Computed values

Within r2SCAN meta-GGA, fluorite-type PtGa$_{2}$ in Fm$\bar{3}$m, #225 ((110) plane strained biaxially by -3%) is found to have a volume of 17.0 Å³/atom. Measurements on unstrained PtGa2 (Fm-3m) find a volume of 17.21 Å³/atom (diffraction).

Within WC, CaTa2O6 in P-31m is found to have a hole mass (harmonic mean over directions) of 2.008 m_e.

rock-salt CdS in Fm$\bar{3}$m, #225 was studied in DFT-LDA (remark: doubtful: it includes the strain energy of another functional's geometry), where its energy relative to the wurtzite structure equals 73.74 meV/atom.

3C-SiC in F$\bar{4}$3m, #216 was studied in DFT (PBEsol), where its shear modulus (Hill average) equals 187.2 GPa, its Young's modulus (Hill average) equals 437.9 GPa, its elastic constant C11 equals 389.4 GPa, its elastic constant C12 equals 137.0 GPa, its elastic constant C44 equals 243.8 GPa and its Poisson's ratio (Hill average) equals 0.170. Measurements on SiC (F-43m) find a shear modulus of 192 GPa (zinc blende (3C, beta), quoted earlier experiment), a Young's modulus of 400 GPa (β, ceramic), a C11 of 390 GPa (cubic), a C12 of 142 GPa (cubic), a C44 of 252 GPa (β (zincblende)) and a Poisson's ratio of 0.17 (β).

Within DFT-LDA, chalcopyrite LiGaTe2 in I-42d (at 2 GPa) is found to have a theoretical smallest direct gap of 1.987 eV. When LiGaTe2 (chalcopyrite, I-42d) at ambient pressure is measured, the band gap is 2.31 eV.

Within LDA (VWN), zinc-blende GaP is found to have a hole mass (harmonic mean over directions) of 0.197 m_e. In the lab, it shows a hole mass of 0.67 m_e (sphalerite).

WP in P$\bar{6}$m2, #187 was studied in DFT (PBEsol), where its elastic Debye temperature equals 473.2 K. In the lab, WP (Pnma) shows a Debye temperature of 472 K (single crystal, calorimetric, low-temperature specific heat).

Within r2SCAN meta-GGA, NaTl-type LiAl (-1.5% uniaxial deformation along [111]) is found to have an energy relative to the unstrained cell of 1.444 meV/atom and a uniaxial stress, positive in tension of -2.056 GPa.

zinc-blende CdTe ((001) plane strained biaxially by +1.5%) was studied in PW91, where its hole mass (harmonic mean over directions) equals 0.135 m_e. Experimentally, unstrained CdTe (F-43m) has a hole mass of 0.72 mₑ (of the heavy hole).

Within PBE+rVV10L, 4H-Ag (P = 2.5 GPa) is found to have a density of states within about 0.2 eV of the Fermi level of 0.276 states/eV per atom and a mean Fermi velocity of 13.52 10⁵ m/s.

TiRuAgAl in I$\bar{4}$m2, #119 was studied in DFT (PBEsol), where its lattice constant a equals 3.735 Å, its lattice constant c equals 8.507 Å, its density equals 7.943 g/cm³ and its mean distance to the nearest neighbour equals 2.641 Å.

Within DFT (PBE), NaPCO in R3m, #160 (remark: doubtful: it relaxed to a cell whose proportions differ from the given one's by over 8%) is found to have a hole mass (harmonic mean over directions) of 1.454 m_e.

Within DFT (PBEsol), zinc-blende ZnS in F-43m (at 10 GPa) (remark: doubtful) is found to have a mean linear thermal expansion coefficient at 300 K of 1.642 10⁻⁶/K. Experimentally, ZnS (sphalerite, F-43m) at ambient pressure has a linear thermal expansion coefficient of 6.7 10⁻⁶/K (313 K).

antiperovskite Ni3CdC in Pm-3m (on the lattice of Ni3CdN) was studied in DFT (PBE), where its density of states within about 0.2 eV of the Fermi level equals 0.810 states/eV per atom and its largest spin moment on one atom equals 0.000 μB.

K$_{2}$HF in P4/mmm, #123 was studied in DFT (PBE), where its hole mass (harmonic mean over directions) equals 1.346 m_e, its shear modulus (Hill average) equals 13.62 GPa, its Young's modulus (Hill average) equals 33.53 GPa, its highest zone-centre vibration of the computed cell equals 645.9 cm⁻¹, its energy of mixing from KF and KH in the Fm-3m structure equals 4.977 meV/atom and its Poisson's ratio (Hill average) equals 0.231.

Within vdW-DF-cx, marcasite-type RuAs2 in Pnnm (+2% biaxial strain in the (001) plane) is found to have a theoretical smallest direct gap of 0.789 eV.